Calculated properties

At the B3LYP level, Ba15LaAcSn15O48 in P1 (non-spin-polarized) shows a heat of formation of -2.35 eV/atom.

According to r2SCAN+U, Ni8CrNb15O48 in P1 has a heat of formation of -2.58 eV/atom.

At the r2SCAN level, Ba5Sr2O5(O2)2 in P-1 shows a modulus of rigidity of 39 GPa and an elastic modulus of 97 GPa.

According to r2SCAN, SrZrO3 (strontium zirconate) in Pnma has an electronic part of the relative permittivity at the r²SCAN level of 4.25.

At the r2SCAN+rVV10 level, BeZnAsI in Pna21 shows a computed Eg of 2.58 eV.

At the r2SCAN level, Y11ThTa3TcO28 in P2 shows a magnetic moment per atom of 0.00 μB per atom.

According to r2SCAN, Mg2RhBeB5 in Pbam has a computed Eg of 0.00 eV.

At the r2SCAN level, the (001) surface of Ca2IrPd7Al2 in Pmmm shows a surface formation energy of 1.11 J m-2.

At the r2SCAN level, Ti9MoN10 in P4/m shows a bulk modulus B0 of 301 GPa.

According to G₀W₀@r2SCAN (with r2SCAN's spin-orbit coupling added), GaAlO3 in Pna2_1 has a computed min. direct gap (G0W0, incl. SOC) of 6.52 eV and a computed G0W0+SOC direct–fundamental gap difference of 0.00 eV.

At the r2SCAN level, Zr11Ge5O32 in P-4 shows a magnetic moment per atom of 0.00 μB per atom.

According to HSE06, MgTa2O6 (magnesium tantalate) in P321 has a computed Eg of 5.13 eV. When MgTa2O6 (P42/mnm) is measured, the band gap is 4.28 eV (absorption edge in optical transmission).

According to r2SCAN+U+rVV10, CaPbBi2Mn4Al2O16 in Pm has a cell volume per atom of 12.1 Å³/atom.

According to r2SCAN, Mg3Pt4Au2Ga2Bi in I4/mmm has a bulk modulus B0 of 114 GPa.

At the r2SCAN level, a (212)-oriented TiIrPt2 surface in P4/mmm shows an electron work function of 4.76 eV.

According to r2SCAN+rVV10, NaCaAlH2F4 in P321 has a hole self-trapping energy of 1.05 eV and a self-trapped hole level depth of 3.02 eV.

At the r2SCAN level, Zn3Si7P6 in I-43m shows a computed Eg of 1.16 eV.

At the HSE06 level, double perovskite Sr2DySbO6 (remark: 4f levels left out) shows a computed Eg of 5.70 eV.

At the r2SCAN+U level, a neutral O vacancy in sarcopside-type Ni3(PO4)2 in P21/c shows a vacancy-induced Δμ_tot of 0.00 Bohr magnetons.

According to r2SCAN, LuPd2 in I4/mmm has a mass density of 11.88 g cm⁻³, an energy of cohesion of 5.00 eV/atom and a DOS at EF of 0.534 per eV per atom.

According to r2SCAN, antifluorite dicalcium silicide has an electronic part of the relative permittivity at the r²SCAN level of 9.70.

According to HSE06, kyanite-type Al2GeO5 has a computed Eg of 5.99 eV.

At the r2SCAN+rVV10, for its lowest face level, Na4RuH6 in P4/mnc shows a surface formation energy per unit area of 0.56 J m-2 and a surface IP of 2.70 eV.

At the the study of a defect (r2SCAN+rVV10, against HSE06's band edges) level, the Pd_{Ag} defect in AgMgCdAlS4 in I-4 shows a ΔHf of the defect at EF = E_VBM + Eg/2 in its most favorable growth limit of 1.31 eV.